crystal & space group & system & method & remark & result & expt. \\
\hline
CuAl2-type Zr$_2$Ni & - & - & LDA & - & formation energy -0.4 eV atom⁻¹ & formation enthalpy -112 kJ/mol (powder, calorimetry) \\
szomolnokite (FeSO$_4$·H$_2$O) & - & - & PBE0 & - & calculated smallest direct band-gap energy E$_g$,dir 5.16 eV & - \\
potassium metasilicate & P2$_1$/c & - & PBEsol & - & formation energy -2.4 eV atom⁻¹ & K2SiO3 (phase not stated): formation enthalpy -365.9 kcal/mol (298 K) \\
Zn$_2$MoO$_4$(TeO$_3$) & P2$_1$ & on the r2SCAN structure & B3LYP & - & calculated VBM–CBM gap 5.2 eV & - \\
wurtzite aluminium nitride & P6$_3$mc & - & vdW-DF-cx & - & bulk elastic modulus 199 GPa & bulk modulus 200 GPa (polycrystal, ultrasonic) \\
hcp dysprosium & P6$_3$/mmc & - & vdW-DF-cx & 4f moments left out & local spin moment on Dy 0.00 μ_B & ordered moment 9.5 μB (hexagonal, for Dy, neutron diffraction) \\
MnP-type chromium monoarsenide & - & - & vdW-DF2 & - & isotropic shear modulus 53.9 GPa; Young's modulus (isotropic average) 132 GPa; Poisson's ratio of a randomly oriented polycrystal 0.225; elastic tensor component C$_{11}$ 147 GPa; elastic tensor component C$_{12}$ 49.4 GPa; elastic tensor component C$_{13}$ 54.8 GPa & - \\
CoGa$_3$ & P4$_2$/mnm & - & HSEsol & - & formation energy -0.2 eV atom⁻¹ & formation enthalpy -118 kJ/mol (give or take 0.023, by high-temperature direct synthesis calorimetry) \\